Calculated properties

CoF6NaPd (R3) was studied in r²SCAN+U, where its mass density equals 4.35 g/cm^3.

Within PBEsol+DMFT at 1200 K with a fixed double counting, Co4MnY (F-43m) (double counting: fixed, kelvin: 1200) is found to have a magnetic-ion PDOS normalized to the total DOS at the poorer DMFT gap edge (0 when the gap is absent or determined by a wide band) of 0.0 %.

Cl2Pd (C2/m) was studied in HSE06 hybrid DFT, where its computed bandgap equals 2.21 eV.

Within HSEsol, Rb2S2TeTi (Cmcm) is found to have a heat of formation of -1.41 eV per atom.

ordered Ba0.5Sr0.5MoO3 (P4/mmm) was studied in r2SCAN meta-GGA, where its mass density equals 6.55 g/cm^3, its decomposition energy (negative if stable) equals -1 meV atom⁻¹, its crystal binding energy relative to isolated atoms equals 5.85 eV per atom and its DOS at E_F equals 0.30 per eV per atom.

Sr2Pb3F10 (R-3m) was studied in HSE06 hybrid DFT, where its computed bandgap equals 5.96 eV.

Pt3Rb4Sb2 (P-3m1) was studied in r²SCAN+rVV10, where its heat of formation equals -0.42 eV per atom.

Within r2SCAN meta-GGA, H4MgRb2 (Pnma) is found to have a volume per atom of 20.4 Å³/atom.

Within HSE06 hybrid DFT, LiZn2BO4 (Pc) is found to have a computed bandgap of 4.77 eV.

LuPd2Al (Pnma) was studied in r2SCAN meta-GGA, where its mass density equals 9.75 g/cm^3, its crystal binding energy relative to isolated atoms equals 4.96 eV per atom and its DOS at E_F equals 0.562 per eV per atom.

Within r²SCAN+rVV10, Cl2Co (I41/amd) is found to have a net magnetic moment μ of 1.00 Bohr magnetons per atom.

Within r²SCAN+U, FeMgO2 (C2/m) is found to have a largest local moment of 3.40 μB, a spontaneous magnetization of 0.00 T and an E(lowest non-FM order) − E(FM) of -12 meV per magnetic atom.

Within HSE06 hybrid DFT, CsTaBr6 (F-43m) is found to have a computed bandgap of 2.86 eV.

CdK2O6Se2 (R-3m) was studied in HSE06 hybrid DFT, where its computed bandgap equals 5.35 eV. Experiment gives it a band gap of 4.77 eV (powder, UV-vis diffuse reflectance).

Fe6Ge6Li (P6/mmm) was studied in r2SCAN meta-GGA, where its net magnetic moment μ equals 0.00 Bohr magnetons per atom.

Fr2GeH6 (Fm-3m) was studied in r2SCAN meta-GGA, where its volume per atom equals 18.9 Å³/atom.

Within r2SCAN meta-GGA, Nb9Se (Cmcm) is found to have a mass density of 8.46 g/cm^3, a decomposition energy (negative if stable) of 46 meV atom⁻¹, a crystal binding energy relative to isolated atoms of 6.18 eV per atom and a DOS at E_F of 0.87 per eV per atom.

Al2CrCu2Se5 (C2) was studied in r²SCAN+rVV10, where its mass density equals 4.81 g/cm^3, its crystal binding energy relative to isolated atoms equals 3.95 eV per atom and its DOS at E_F equals 0.129 per eV per atom.

N6Sr (Fd-3m) was studied in HSE06 hybrid DFT, where its computed minimum direct band gap equals 5.59 eV.

Within r2SCAN meta-GGA, K2Mo3O10 (C2/c) is found to have a mass density of 3.58 g/cm^3, a decomposition energy (negative if stable) of -2 meV atom⁻¹ and a crystal binding energy relative to isolated atoms of 5.34 eV per atom. In the lab, K2Mo3O10 (C2/c) shows a density of 3.64 g/cm³ (single crystal, X-ray density, X-ray diffraction).

Within r2SCAN meta-GGA, ordered Cd0.5Zn0.5VO3 (P-1) is found to have a net magnetic moment μ of 0.20 Bohr magnetons per atom.

Within r2SCAN meta-GGA, Be2Cu2Eu3P4 (P-3m1) is found to have a heat of formation of -0.92 eV per atom.

Mg2ScCr3Se8 (R-3m) was studied in r2SCAN meta-GGA, where its mass density equals 4.60 g/cm^3, its decomposition energy (negative if stable) equals 21 meV atom⁻¹ and its crystal binding energy relative to isolated atoms equals 3.94 eV per atom.

YSnF7 (P21) was studied in TASK, where its computed direct–fundamental bandgap difference (TASK) equals 0.00 eV.

Within optB86b-vdW, LiHS·H2O (Cmc21) is found to have an energy cost of exfoliation per unit area (ΔE_exf) of 14.1 meV Å⁻².

Within r²SCAN+rVV10, ordered Mg0.4Cd0.6S (R3m) is found to have a heat of formation of -1.13 eV per atom.

Cu4O8Th (I4/mmm) was studied in r2SCAN meta-GGA, where its net magnetic moment μ equals 0.00 Bohr magnetons per atom.

Within DD-RSH-CAM with spin-orbit coupling, rock-salt SrTe (Fm-3m) is found to have a computed DD-RSH-CAM direct–fundamental gap difference E_g,dir − E_g of 0.86 eV.

Within r2SCAN meta-GGA, AlOs2Sc3 (P4/mmm) is found to have a net magnetic moment μ of 0.00 Bohr magnetons per atom.

C2H5SBr (P21) was studied in r²SCAN+D4, where its computed minimum direct band gap equals 2.50 eV.

Within r2SCAN meta-GGA, AgLiMn2Sb2 (P4222) is found to have a heat of formation of -0.27 eV per atom.

Within r²SCAN+U, F6FeMn (P21/c) is found to have a volume per atom of 12.7 Å³/atom.